Computed values

ordered Zr0.5Hf0.5GeO4 (space group Immm), 5 GPa by SG4 → volume 10.8 Å³ per atom
dimolybdenum nitride (Mo2N) (space group R-3m), 8 GPa by PET-OMat-S (machine-learned potential) → volume 11.7 Å³ per atom [experimental value: Mo2N (I41/amd) at ambient pressure: volume = 11.76 Å³/atom (diffraction)]
Rh2Sn3Pb (space group Fmm2) by r2SCAN → longest distance from Sn to its first shell of neighbours 3.626 Å
CsO3I (space group R3m) by HSE06 → density 4.844 g/cm³, lattice constant a 6.669 Å, lattice constant c 8.217 Å [experimental value: a = 6.605, c = 8.087 Å (296 K, diffraction); CsO3I (monoclinic): density = 4.85 g/cm³]
strontium zincate (SrZnO2) (space group P3121) by HISS → mean electron mass 0.40 electron masses
TiMnAlGa (space group I4/mmm) by PBEsol+SOC → density of states within about 0.4 eV of the Fermi level 0.704 states/eV per atom, largest spin moment on one atom 2.323 μB, largest orbital moment on one atom, in size 0.021 μB
LuPd (space group Cmcm) by PBEsol → density of states within about 0.2 eV of the Fermi level 0.614 states/eV per atom, mean Fermi velocity 5.400 10⁵ m/s
ordered ZnSe0.5Te0.5 (space group R3m), under biaxial strain of +2% in the (0001) plane by PBEsol → calculated smallest direct gap 0.513 eV [experimental value: unstrained ZnSe0.5Te0.5 (alloy, F-43m): band gap = 2.12 eV]